DFT results

LDA predicts that AlLaO<sub>6</sub>SnTi (F-43m) has a volume per atom of 11.0 A^3/atom.

HSEsol gives NaHNb2O6 (R3) a calculated E<sub>gap</sub> of 4.23 eV.

PBE predicts that YInN2 (P4/mmm) (+2% uniaxial strain along [110], other dimensions held) (remark: doubtful) has a density of electronic states g(E) within roughly 0.2 eV on either side of the Fermi level of 0.038 states/eV per atom.

r2SCAN predicts that ditantalum pentoxide (Cmmm) has a volume per atom of 13.9 A^3/atom. Experimentally, Ta2O5 (Pmmm) has a volume of 12.73 Å³/atom (diffraction).

PBE gives NbCr3Rh2C (I-42d) a net magnetic moment μ of 0.00 μB per atom.

PBE+SOC predicts that B2 CoAl (Pm-3m) has a volume per atom of 11.6 A^3/atom.

PBE gives the tungsten molybdenum silicide W<sub>2</sub>MoSi<sub>6</sub> (C222) (+0.8% isotropic strain within the (100) plane) (remark: without LO-TO splitting) a highest Γ-point phonon frequency of 401 cm^-1.

PBEsol gives Ba2TaZrO6 (P4/mmm) (at 2.5 GPa) a unit cell dimension a of 4.106 Å, a c of 8.241 Å, a calculated density of 7.682 g/cm³, a mean nearest-neighbour distance of 2.210 Å, a minimum first-shell distance around O of 2.009 Å and a longest center-to-vertex distance in the O coordination polyhedron of 2.111 Å.

LDA (VWN) predicts that 3C-carborundum (F-43m) (uniaxial [110] strain of +2%) has a calculated E<sub>gap</sub> of 1.13 eV. Experimentally, unstrained SiC (3C, F-43m) has a band gap of 2.2 eV (298 K).

rev-vdW-DF2 gives WMo3Te8 (Imm2) a formation energy of -0.21 eV atom⁻¹.

PBEsol predicts that CoGeSi (F-43m) has a lowest zone-centre optic mode frequency (negative when imaginary) of 240.4 cm^-1.

SevenNet-l3i5 (machine-learned potential) gives the scandium phosphide Sc<sub>3</sub>P<sub>2</sub> (P4/m) a volume per atom of 19.1 A^3/atom.

PBE+U predicts that CuCl (P4/nmm) has a volume per atom of 23.3 A^3/atom. In the lab, CuCl (P63mc) shows a volume of 21.25 Å³/atom (diffraction).

r2SCANh predicts that Cd<sub>2</sub>SeTe (P3m1) has a calculated E<sub>gap</sub> of 1.13 eV.

PET-OMat-S (machine-learned potential) gives KLuS2 (R-3m) a volume per atom of 25.0 A^3/atom. Experimentally, it has a volume of 24.61 Å³/atom (301 K, diffraction).

PBE predicts that TaW2 (I4/mmm) has a density of electronic states g(E) within roughly 0.2 eV on either side of the Fermi level of 0.388 states/eV per atom and a Fermi velocity averaged over the Fermi surface of 7.639 10⁵ m/s.